At the revTPSS level, ordered Ge0.5Si0.5O2 (P2_1/c, monoclinic) (remark: doubtful: it includes the strain energy of another functional's geometry) shows an energy per atom referenced to the Pmn21 atomic arrangement of -8.112 meV/atom. According to PBEsol+D3, zinc-blende CdTe (F-43m) (-1.5% biaxial strain in the (001) plane) has a cell volume per atom of 32.5 Å³/atom. Experimentally, unstrained CdTe (F-43m) has a volume of 34.01 Å³/atom (diffraction). According to PBE, rock-salt hafnium mononitride has a cell volume per atom of 11.6 Å³/atom. When it is measured, the volume is 11.53 Å³/atom (diffraction). According to MACE-MPA-0 (machine-learned potential), CoPdNi2Si8 (Cm, monoclinic) (+1.6% biaxial strain in the (010) plane) has a strain energy per atom of 4.358 meV/atom and an average in-plane stress (tensile positive) of 3.076 GPa. At the SevenNet-l3i5 (machine-learned potential) level, GeZrO3 (Amm2) (remark: without LO-TO splitting) shows an ω_max(Γ) of 578 cm⁻¹. At the optB88-vdW level, ordered W0.5Mo0.5S2 (Pmma, orthorhombic) (at 2 GPa) shows an average electron effective mass of 0.57 m_0. At the PBE level, bismuth orthovanadate (BiVO4) (P-4m2, tetragonal) (on the lattice of BiTaO4) shows a mean distance to the closest neighbouring atom of 2.081 angstrom and a mean bond length between the V site and its 4 nearest neighbours of 1.948 angstrom. According to PBE, HfZrW3Ti3Si8 (Pmm2, orthorhombic) (-1.2% biaxial strain in the (001) plane) (remark: doubtful) has a strain energy per atom of 4.126 meV/atom. According to PBE+U, manganese chromite (MnCr2O4) (I4_1/amd, tetragonal) has a cell volume per atom of 11.3 Å³/atom. Measurements on MnCr2O4 (Fd-3m) find a volume of 10.72 Å³/atom (diffraction). At the GW (G0W0 from PBE) level, GaSBr (Pmmn, orthorhombic) (-1.2% uniaxial strain along [010]) shows a calculated VBM–CBM gap of 2.36 eV. At the rSCAN level, TaMoN (I-4m2, tetragonal) (remark: doubtful) shows a D(E) averaged from about 0.2 eV below to about 0.2 eV above E_F of 0.246 states/eV per atom. According to HSE06, HfPI (P3m1) has a calculated lowest direct bandgap of 2.707 eV. According to MACE-MPA-0 (machine-learned potential), molybdenum mononitride (MoN) (P6_3/mmc, hexagonal) (+2% biaxial strain in the (0001) plane) has a cell volume per atom of 10.2 Å³/atom. In experiments on unstrained MoN (P63mc), the volume is 10.01 Å³/atom (diffraction). According to PBE, NaCl-type iron mononitride (on the lattice of VN) has a mean distance to the closest neighbouring atom of 2.058 angstrom and a mean bond length between the Fe site and its 6 nearest neighbours of 2.058 angstrom. According to r2SCAN, ScCdInO4 (Imma, orthorhombic) (+1.5% uniaxial strain along [100]) has a reciprocal of the direction-averaged inverse hole effective mass of 2.363 m_0. According to PBE, Fe2CoNi (Cm) (at 5 GPa) has a magnetic moment per atom of 1.83 μB per atom.